Compound  Symmetry  Case  Theory  Remark  Vacuum work function [eV]  experimental value
ZrNbZn2  Amm2  (010) surface, 4.7 Å film  GGA-PBE  -  3.5  -
Zr₃NbC₄(112̄0) surface  R3̄m  film thickness 4.9 Å  DFT-LDA  -  3.6  -
trigonal Te(0001) surface  P3₁21  film thickness 14.0 Å  BLYP  -  4.4  Te (P3121): work function = 4.7 eV (contact potential)
PtGe2  Pnnm  (010) surface, 12.4 Å film  optB86b-vdW  -  4.7  -
Au(111) surface  -  film thickness 14.2 Å  rSCAN  -  5.3  work function = 5.31 eV ((111) face)
TiAl₄(112̄0) surface  R3̄m  film thickness 5.9 Å  GGA-PBE  -  3.9  -
Li₄Cu₂AgAl(112̄0) surface  R3̄m  film thickness 10.6 Å  GGA-PBE  -  3.3  -
FeCoNi  -  film with its surfaces parallel to the (010) planes, with a thickness of about 9 Å, orientation given in the ordered crystal's own axes  GGA-PBEsol  -  4.8  -
rhombohedral Bi  R-3m  (0001) surface, 11.6 Å film  r2SCAN meta-GGA  doubtful  4.2  Bi (A7, R-3m): work function = 4.28 eV (thermionic)
NaAlGe  P4/nmm  (100) surface, 6.3 Å film  GGA-PBEsol  -  3.7  -
TiNiGe₂(100) surface  Pmn2₁  film thickness 9.7 Å  r2SCAN meta-GGA  -  4.4  -
ordered Ta₀.₅Nb₀.₅Ru(110) surface  P4/mmm  film thickness 8.6 Å  DFT-LDA  -  4.6  -
CoNiSi₄(101) surface  P4/mmm  film thickness 6.2 Å  GGA-PBE  -  5.0  -
B20 RuSi(001) surface  -  film thickness 9.4 Å  GGA-PBEsol  -  4.7  -
rutile HfO₂(110) surface  -  film thickness 3.5 Å  GGA-PBE  -  5.8  HfO2 (phase not stated): work function = 2.82 eV (apparent (Richardson) work function, above 1500 K, thermionic emission)
α-Ta₂C(101̄0) surface  -  film thickness 10.7 Å  r2SCAN meta-GGA  -  3.7  -